Simulation summary

tetragonal Zn3PdRh2 (P4/mmm)
functional: PET-OMAD-S (machine-learned potential)
volume: 13 Å^3/atom

BC8 Si, -1.5% uniaxial deformation along [001]
functional: r2SCANh
volume: 18 Å^3/atom
experiment: unstrained Si (Ia-3): volume = 18.26 Å³/atom (diffraction)

tetragonal ZnMgO2 (P-4m2), biaxially strained by -1% in the (001) plane
functional: rigid-ion Morse (force field)
volume: 12 Å^3/atom

rhombohedral GeBi2Te4 (R-3m), -2.4% uniaxial deformation along [1-100]
functional: rVV10
volume: 34 Å^3/atom
experiment: unstrained GeBi2Te4 (R-3m): volume = 29.61 Å³/atom (diffraction)

rhombohedral Al3Zr (R-3m)
functional: revTPSS
volume: 17 Å^3/atom
experiment: Al3Zr (I4/mmm): volume = 17.34 Å³/atom (diffraction)

cubic ZnMnIn2F6 (Fm-3m), biaxially strained by +2% in the (110) plane
functional: LDA+U
volume: 14 Å^3/atom

rhombohedral Al3In2N4As (R3m)
functional: BLYP
volume: 16 Å^3/atom

rhombohedral Al2GaIn2As5 (R3m), at 1 GPa
functional: PET-OMat-S (machine-learned potential)
volume: 26 Å^3/atom

tetragonal Cd2Au5Ag (I4/mmm)
functional: SOGGA
volume: 17 Å^3/atom

rhombohedral Si5C3 (R3m), -1% uniaxial deformation along [0001]
functional: DFT-PBEsol
volume: 12 Å^3/atom

orthorhombic NiNb5 (Cmmm), biaxially strained by -1% in the (001) plane
functional: DFT-PBEsol
volume: 16 Å^3/atom
experiment: unstrained NiNb5 (Fd-3m): volume = 16.44 Å³/atom (diffraction)

Ga3AlPAs3 (Pmm2), -1.5% biaxial strain in the (001) plane
functional: PET-OMAD-S (machine-learned potential)
volume: 22 Å^3/atom

tetragonal IrRuSrSi2 (I-4m2)
functional: AM05
volume: 18 Å^3/atom

tetragonal ZnRuTi2 (P4/mmm)
functional: hybrid DFT (HSE06)
volume: 15 Å^3/atom

monoclinic W2SeSTe2 (Pm)
functional: rVV10
volume: 23 Å^3/atom

monoclinic OsHI6 (C2/m), at 2 GPa
functional: rVV10
volume: 30 Å^3/atom

half-Heusler PtTiGe
functional: optB88-vdW
volume: 18 Å^3/atom

InGa3AsBi3 (Amm2), +1% biaxial strain in the (001) plane
functional: DFT-PBEsol
volume: 31 Å^3/atom

trigonal SrCd2O3 (P-3m1)
functional: PET-OMAD-S (machine-learned potential)
volume: 14 Å^3/atom

trigonal YLa3S6 (P3m1), biaxially strained by -1% in the (11-20) plane
functional: PET-OMAD-S (machine-learned potential)
volume: 25 Å^3/atom

monoclinic BiSbSeTe2 (P2/m), -1.5% uniaxial deformation along [010]
functional: HSE06+D3(BJ)
volume: 29 Å^3/atom

monoclinic SnPdTe4 (C2/m)
functional: HSE06+D3(BJ)
volume: 26 Å^3/atom

cubic Li7P (Fm-3m)
functional: DFT-PBEsol
volume: 16 Å^3/atom

ZnCdPb2P3As (P1)
functional: MACE-MPA-0 (machine-learned potential)
volume: 27 Å^3/atom

rhombohedral SnCdO3 (R3c)
functional: r2SCAN+D3(BJ)
volume: 12 Å^3/atom

monoclinic Ba4SiGeS4Se4 (Pm), -1.5% uniaxial deformation along [010]
functional: MACE-MPA-0 (machine-learned potential)
volume: 30 Å^3/atom

orthorhombic ZrCaO3 (Cmcm)
functional: vdW-DF3-opt1
volume: 12 Å^3/atom
experiment: ZrCaO3 (Pm-3m): volume = 12.99 Å³/atom (diffraction)

cubic TaTlSr2O6 (Fm-3m)
functional: MACE-MPA-0+D3(BJ) (machine-learned potential)
volume: 15 Å^3/atom

tetragonal ZnHg3Te4 (I-42m)
functional: PET-MAD-S 1.6 (machine-learned potential)
volume: 34 Å^3/atom

tetragonal MgCaRb2As2 (P-4m2)
functional: DFT (r2SCAN)
volume: 32 Å^3/atom

Sn2TiTe6 (R-3)
functional: optB88-vdW
volume: 32 Å^3/atom

In2Al3As4Sb (Cm)
functional: r2SCAN+D3(BJ)-ATM
volume: 26 Å^3/atom